How well do first-principles methods describe Hf2SnC MAX phase?

### Density
| source | value | notes |
|---|---|---|
| PBE | 11.54 g/cm³ | calculated |
| r²SCAN+rVV10 | 11.8 g/cm³ | calculated |
| PBEsol | 11.94 g/cm³ | calculated |
| r²SCAN | 11.69 g/cm³ | calculated |
| experiment | 11.8 g/cm³ | theoretical density from lattice parameters |

### Lattice constant c
| source | value | notes |
|---|---|---|
| OFR2 | 14.3 Å | calculated |
| revPBE | 14.63 Å | calculated |
| HSE06+D3 | 14.39 Å | calculated |
| PBE0 | 14.52 Å | calculated |
| HSE06 | 14.55 Å | calculated |
| r²SCAN+rVV10 | 14.4 Å | calculated |
| r²SCAN+D3 | 14.39 Å | calculated |
| r²SCAN+D4 | 14.41 Å | calculated |
| LDA | 14.26 Å | calculated |
| PBEsol | 14.35 Å | calculated |
| optB88-vdW | 14.38 Å | calculated |
| B3LYP | 14.55 Å | calculated |
| r²SCAN | 14.38 Å | calculated |
| PBE | 14.49 Å | calculated |
| experiment | 14.39 Å | 211 MAX phase |
| experiment | 14.37 Å | 211 MAX phase, hexagonal, powder, 300 K, energy-dispersive synchrotron XRD |
| experiment | 14.4 Å | - |
| experiment | 14.38 Å | MAX phase |

### Young's modulus
| source | value | notes |
|---|---|---|
| LDA | 241 GPa | calculated |
| PBEsol | 231 GPa | calculated |
| r²SCAN+rVV10 | 238 GPa | calculated |
| AM05 | 236 GPa | calculated |
| vdW-DF2 | 180 GPa | calculated |
| PBE+D3 | 232 GPa | calculated |
| vdW-DF3-opt2 | 225 GPa | calculated |
| PBE0 | 223 GPa | calculated |
| r²SCAN | 232 GPa | calculated |
| PBE | 212 GPa | calculated |
| r²SCAN+D4 | 236 GPa | calculated |
| HSE06+D3 | 266 GPa | calculated |
| B3LYP | 195 GPa | calculated |
| HSE06 | 229 GPa | calculated |
| experiment | 237 GPa | - |

### Lattice constant a
| source | value | notes |
|---|---|---|
| PBE0 | 3.316 Å | calculated |
| PBEsol | 3.303 Å | calculated |
| BLYP | 3.398 Å | calculated |
| LDA | 3.273 Å | calculated |
| r²SCAN0 | 3.312 Å | calculated |
| r²SCAN+D3 | 3.314 Å | calculated |
| vdW-DF3-opt2 | 3.328 Å | calculated |
| HSE06 | 3.316 Å | calculated |
| vdW-DF2 | 3.426 Å | calculated |
| vdW-DF-cx | 3.314 Å | calculated |
| OFR2 | 3.324 Å | calculated |
| revPBE+D3 | 3.291 Å | calculated |
| rev-vdW-DF2 | 3.331 Å | calculated |
| r²SCAN | 3.332 Å | calculated |
| experiment | 3.32 Å | 211 MAX phase |
| experiment | 3.321 Å | 211 MAX phase, hexagonal, powder, 300 K, energy-dispersive synchrotron XRD |

### Thermal expansion at 300 K
| source | value | notes |
|---|---|---|
| PBEsol | 7.5 10⁻⁶/K | calculated |
| PBEsol, quasi-harmonic to first order | 7.2 10⁻⁶/K | calculated |
| experiment | 8.1 10⁻⁶/K | 211 MAX phase, polycrystal, dilatometry |

### Bulk modulus
| source | value | notes |
|---|---|---|
| rVV10 | 137 GPa | calculated |
| BLYP | 123 GPa | calculated |
| PBEsol, Reuss's bound at 300 K, on the crystal relaxed again in that | 144 GPa | calculated |
| vdW-DF-cx | 151 GPa | calculated |
| r²SCAN+D3 | 152 GPa | calculated |
| LDA | 158 GPa | calculated |
| HSE06 | 148 GPa | calculated |
| revPBE+D3 | 152 GPa | calculated |
| PBE | 137 GPa | calculated |
| PBEsol | 149 GPa | calculated |
| PBE0 | 148 GPa | calculated |
| PBE+D3 | 148 GPa | calculated |
| RPA, on the r²SCAN structure | 153 GPa | calculated |
| r²SCAN | 147 GPa | calculated |
| experiment | 169 GPa | 211 MAX phase, hexagonal, powder, 300 K, high-pressure energy-dispersive XRD in DAC |